In2AlAs2Sb [Cm] / r2SCAN+D3(BJ) / calculated widest gap near the Fermi level 0.571 eV / calculated gap between filled and empty levels 0.571 eV
MgTiNi2Sb2 [I-42d], Cu substituting for Ni, 1 in 8 / LDA / calculated widest gap near the Fermi level 0.320 eV / calculated gap between filled and empty levels 0.000 eV; vs experimental value: undoped MgTiNi2Sb2 (alloy, F-43m): band gap = 0.22 eV (thermal activation of electrical conductivity)
Na2Ga2GeS6 [Fdd2] / HSE06 / calculated widest gap near the Fermi level 3.858 eV / calculated gap between filled and empty levels 3.858 eV; vs experimental value: band gap = 3.29 eV (orthorhombic)
Al3PAsSb [P1] / r2SCAN+D3(BJ)-ATM / calculated widest gap near the Fermi level 0.978 eV / calculated gap between filled and empty levels 0.978 eV
ordered In0.125Ga0.875N [Pm] / PBEsol+D3(BJ) / calculated widest gap near the Fermi level 1.340 eV / calculated gap between filled and empty levels 1.340 eV
Pb6CdTe7 [I4/mmm], neutral antisite Cd on the Pb sublattice (site 1 of 3), 28-atom cell / DD-PBE0 / calculated widest gap near the Fermi level 0.450 eV / calculated gap between filled and empty levels 0.450 eV
BaAlBO3F2 [P63/m], neutral O-site vacancy, 48-atom cell / DD-r2SCANH / calculated widest gap near the Fermi level 7.727 eV / calculated gap between filled and empty levels 7.727 eV; vs experimental value: undoped BaAlBO3F2 (P-62c): optical gap = 7.52 eV (UV absorption edge)
In3Ga3AlP7 [R3m], Cd-for-In substitution (site 3 of 3), 1 in 9 / r²SCAN (remark: doubtful: the moment doesn't fit the electron count, so bands are partly filled on this k-mesh) / calculated widest gap near the Fermi level 1.065 eV / calculated gap between filled and empty levels 0.000 eV